Zn₃HgY₂ [P6/mmm], wavelength: 633, thickness: 10 | PBE, from the optical spectrum | ω_p,intra 4.70 eV
AgCa₂Si₃ [Fmmm] | r2SCAN, from the optical spectrum | ω_p,intra 1.93 eV
BaCaCd [I4mm], wavelength: 532, thickness: 10 | PBEsol, from the optical spectrum | ω_p,intra 3.45 eV
LuSe₃ [Cmcm] | r2SCAN+rVV10, from the optical spectrum | ω_p,intra 6.79 eV
B2 PdSc, wavelength: 633, thickness: 10 | r2SCAN, from the optical spectrum | ω_p,intra 6.77 eV
Cd₃PtBa₄ [Im3̄m] | r2SCAN+rVV10, from the optical spectrum | ω_p,intra 4.25 eV
TaHgS₂ [P6₃/mmc] | r2SCAN+rVV10, from the optical spectrum | ω_p,intra 3.18 eV
ZrSiS [P4/nmm], wavelength: 827, thickness: 10 | r2SCAN, from the optical spectrum | ω_p,intra 2.59 eV [experiment: plasma energy 3.17 eV (in the basal plane, 295 K, polarised reflectivity)]
Ga₃Mg₂Li [Cmmm] | r2SCAN, from the optical spectrum | ω_p,intra 8.92 eV
PtSn4 [Ccce] | r2SCAN, from the optical spectrum | ω_p,intra 3.82 eV
In₂MgLi [I4/mmm], wavelength: 300, thickness: 10 | PBEsol, from the optical spectrum | ω_p,intra 8.29 eV
GaRuReTi [F4̄3m] | r2SCAN, from the optical spectrum | ω_p,intra 4.91 eV
BaPd3Pt2 [P6/mmm], wavelength: 633, thickness: 10 | PBEsol, from the optical spectrum | ω_p,intra 4.26 eV
Sc₃AsS₂ [Immm] | r2SCAN, from the optical spectrum | ω_p,intra 5.30 eV
Mo₂Nb₆C₇ [P4₃32] | r2SCAN, from the optical spectrum | ω_p,intra 3.33 eV
AuRa [Cmcm], wavelength: 633, thickness: 10 | PBEsol, from the optical spectrum | ω_p,intra 4.34 eV
TlTe₂ [P3̄m1], wavelength: 532, thickness: 10 | PBEsol, from the optical spectrum | ω_p,intra 7.68 eV
Nb₂NS₂ [P3̄m1], wavelength: 633, thickness: 10 | r2SCAN, from the optical spectrum | ω_p,intra 4.10 eV
Bi₂ZnSr [I4/mmm], wavelength: 677, thickness: 10 | r2SCAN, from the optical spectrum | ω_p,intra 4.08 eV
Al₂Cd₃Ag₁₂Mg₃ [R3] | r2SCAN, from the optical spectrum | ω_p,intra 4.31 eV
Cd₄Pd₂MgCa₃ [P4/mbm], wavelength: 633, thickness: 10 | PBEsol, from the optical spectrum | ω_p,intra 3.80 eV
Ti2CF2 [P-3m1], wavelength: 633, thickness: 10 | PBEsol, from the optical spectrum | ω_p,intra 4.12 eV
Au₂KCs [P6̄m2] | r2SCAN+rVV10, from the optical spectrum | ω_p,intra 2.94 eV
CaMg6ZrB4 [P3m1] | r2SCAN, from the optical spectrum | ω_p,intra 4.04 eV